Calculated properties

When C2H8CdI2N4Se2 (No. 14) (same cell size and shape as C2H8CdI2N4S2) is calculated with GGA-PBEsol, the theoretical smallest direct gap is 2.892 eV. We ran evGW0@r2SCAN on F4Nb3O8Sb (No. 25) and found that its theoretical smallest direct gap is 4.108 eV. We ran HSE on MgO3Zn2 (No. 164) (+1.6% (0001) biaxial strain, out-of-plane dimension fixed) and found that its theoretical smallest direct gap is 3.159 eV, its energy relative to the unstrained cell is 6.215 meV/atom and its mean in-plane stress, positive in tension is 6.572 GPa. Experimentally, MgO3Zn2 (alloy, P63mc) has a band gap of 3.99 eV (film, optical transmission). We ran GGA-PBEsol on GeO8Ti2Zr (No. 121) and found that its theoretical smallest direct gap is 2.733 eV. We ran rSCAN on B2PSb (No. 160) and found that its theoretical smallest direct gap is 1.184 eV. When I4K2Pb (No. 74) is calculated with BEEF-vdW, the theoretical smallest direct gap is 1.001 eV. We ran sX-LDA on PtS (P42/m) (+1.5% shear strain between [100] and [001]) and found that its theoretical smallest direct gap is 1.292 eV. Measurements on unstrained PtS (P42/mmc) find an optical gap of 0.8 eV (300 K, direct). We ran rev-vdW-DF2 on C18H12N2O2 (No. 5) and found that its theoretical smallest direct gap is 2.882 eV.